Calculated properties

MgCd2ZnO4 (P3m1), (11-20) surface plane, 8.5 Å film by DFT (PBEsol) => ionization potential 5.6 eV
ordered Sn0.5Si0.5O2 (Pmn2_1), (100) surface plane, 6.0 Å film by DFT (PBE) => ionization potential 7.5 eV
CdP2SnS6 (R-3), atomically thin sheet, 1 layer by DFT-LDA => ionization potential 5.8 eV
zincblende AlP (F-43m), (110) surface plane, 9.7 Å film by WC => ionization potential 5.5 eV
rocksalt SnSe (Fm-3m), (110) surface plane, 4.2 Å film by SCAN => ionization potential 5.0 eV [measured: SnSe (orthorhombic (GeS-type, Pnma)): ionisation energy 4.92 eV ((100) face, XPS secondary cut-off)]
BiSb3O4Br4, Sn substituting for Sb (site 2 of 2) in a sheet, 1 in 6 by HSE03 (remark: doubtful) => ionization potential 6.5 eV
ordered Cd0.5Zn0.5O (Cm), (010) surface plane, 6.8 Å film by DFT (PBEsol) => ionization potential 6.0 eV
LaYO3 (P3m1), (11-20) surface plane, 3.8 Å film by PW91 => ionization potential 4.2 eV
Li4NH (I4_1/a), (110) surface plane, 8.5 Å film by RPBE => ionization potential 3.1 eV
ordered AlSb0.5As0.5 (P4mm), atomically thin sheet, 1 layer by DFT-LDA (remark: doubtful) => ionization potential 4.9 eV
BaSeS3 (P21/m), (001) surface, 13.6 Å film by HSE06@PBE => ionization potential 5.5 eV
CaCd2As2 (P-3m1), (11-20) surface plane, 8.9 Å film by PBE+D3 => ionization potential 4.3 eV